LAK gives tetragonal VRh2Pt (P4/mmm) an average v_F of 3.320 10⁵ m/s.
GLLB-SC gives monoclinic InGaAl2P2Sb2 (P2) a calculated lowest direct bandgap of 0.882 eV.
PBEsol predicts that rhombohedral rubidium niobate (R3m) has a frequency of the lowest Γ-point optical mode (negative values denote imaginary frequencies) of 161.1 cm⁻¹, a mean electronic dielectric constant ε_∞ of 5.377, a long-wavelength index of refraction (isotropic average) of 2.319 and an optical birefringence (extraordinary minus ordinary) of -0.123.
DD-RSH-CAM gives trigonal ordered ZnS0.25Se0.75 (P3m1) (external pressure of 3 GPa) a calculated E_g of 3.25 eV.
r2SCAN+rVV10 gives orthorhombic Y2ScRh3Ni3In3 (Imm2) (ε_biax = +1% in the (010) plane) a density of electronic states g(E) within roughly 0.4 eV on either side of the Fermi level of 0.638 states/eV per atom, an E_strained − E_unstrained of 2.122 meV/atom and a mean in-plane stress (negative in compression) of 1.953 GPa.
SevenNet-l3i5 (machine-learned potential) gives orthorhombic CaLaNi2Si4 (Amm2) (ε_biax = +1% in the (100) plane) a mean atomic volume of 17.7 Å³/atom.
HISS predicts that monoclinic Ca3Pd6Sn2Pb (C2/m) has a calculated E_g of 0.00 eV.
PBEsol predicts that cubic V6PdSb (Pm-3) (remark: doubtful: two programs disagree under PBEsol) has a magnetization M of 0.11 μB/atom.
rVV10 gives rhombohedral Ca2CuZn (R3m) a density of electronic states g(E) within roughly 0.2 eV on either side of the Fermi level of 0.673 states/eV per atom, an average v_F of 5.072 10⁵ m/s, a Voigt–Reuss–Hill shear modulus of 10.77 GPa, an aggregate Young's modulus Y (VRH) of 28.65 GPa, an elastic modulus C11 of 55.19 GPa and an elastic modulus C12 of 31.57 GPa.
PET-MAD-S 1.6 (machine-learned potential) gives monoclinic Na5H3F2 (C2/m) a mean atomic volume of 12.8 Å³/atom.
r2SCAN gives hexagonal Ge5C (P-6m2) (in the Si5C lattice) a frequency of the lowest Γ-point optical mode (negative values denote imaginary frequencies) of 27.59 cm⁻¹.
HSE06+D3 predicts that monoclinic sulfur dioxide (P2_1) (external pressure of 1.5 GPa) (remark: without LO-TO splitting) has a top zone-centre optical mode of 1346 cm⁻¹. As measured, SO2 (Aea2) at ambient pressure has a highest zone-centre phonon of 1322 cm⁻¹ (infrared absorption).
LDA predicts that rhombohedral ytterbium oxychloride (R-3m) (external pressure of 2 GPa) has a mean atomic volume of 16.6 Å³/atom.
HISS gives orthorhombic Ta2Nb2Mn (Fmmm) a mean atomic volume of 16.5 Å³/atom.
HSE06 predicts that Ba3MgO (Pm-3m) (+2% biaxial strain in the (001) plane, other dimensions held) has a calculated E_g of 0.00 eV.
PET-OMat-S (machine-learned potential) predicts that orthorhombic Ag2PbSeTe2 (Cmc2_1) has a Voigt–Reuss–Hill shear modulus of 7.27 GPa, an aggregate Young's modulus Y (VRH) of 20.44 GPa, a Poisson's ratio (Voigt–Reuss–Hill average) of 0.405, a polycrystalline longitudinal sound velocity of 2.709 km s⁻¹, a transverse elastic wave velocity in the polycrystal of 1.080 km s⁻¹ and a Debye temperature from elastic constants of 112.9 K.
HSE06 predicts that trigonal BeZn2Te3 (P3m1) (external pressure of 2 GPa) has a calculated lowest direct bandgap of 2.849 eV.
LDA gives ZnSnSbBi (R3m) a frequency of the lowest Γ-point optical mode (negative values denote imaginary frequencies) of 30.45 cm⁻¹.
PBEsol predicts that orthorhombic ordered Ba0.5Sr0.5 (Pmmn) (remark: doubtful) has an electron-phonon coupling constant λ of 0.391 and a conduction-electron mean free path at room temperature of 3.913 nm.
r2SCAN predicts that fluorite-type strontium fluoride (starting from the orthorhombic Pnma phase) (remark: doubtful: a label or description may not fit the structure that was computed) has a relative energy (fluorite-type polymorph taken as zero) of 0.000 meV/atom.
HSE06 gives rhombohedral CdZr2N (R3m) a calculated E_g of 0.00 eV.
N12 gives orthorhombic ScCoC2 (Amm2) a density of electronic states g(E) within roughly 0.4 eV on either side of the Fermi level of 0.403 states/eV per atom.
PBEsol gives tetragonal CsRbMg2P2 (P4mm) a mean electronic dielectric constant ε_∞ of 6.515 and a long-wavelength index of refraction (isotropic average) of 2.553.
HSE06 predicts that glaserite-type K3LuV2O8 has a mean atomic volume of 16.2 Å³/atom. In the lab, it shows a volume of 16.07 Å³/atom (293 K, diffraction).